With LDA, we obtain for PtGeSi (space group F-43m) an E_f of 0.0 eV/atom.

Calculations on RbIrS2 (space group R-3m) with SOGGA yield an E_f of -0.7 eV/atom.

Calculations on YNbSn (space group P4/nmm) with r2SCAN yield an E_f of -0.5 eV/atom.

With LDA, we obtain for CsTlInNbTe4 (space group I222) (remark: doubtful: it includes the strain energy of another functional's geometry) an E_f of -0.3 eV/atom.

With r2SCAN, we obtain for ordered Y3GeTe1.5Se0.5 (space group C2) an E_f of -1.6 eV/atom.

Calculations on Mg2CdHgSe4 (space group I-42m) with PBEsol yield an E_f of -0.8 eV/atom.

With rVV10, we obtain for 2H-MoTe2 (space group P63/mmc) an E_f of -0.2 eV/atom. Measurements on MoTe2 (P21/m) find a formation enthalpy of -84 kJ/mol, or -0.2902 eV/atom (powder, 298.15 K, quoted from O'Hare and Hope).

With SevenNet-l3i5 (machine-learned potential), we obtain for Pb2AlNbO6 (space group Fm-3m) an E_f of -2.1 eV/atom.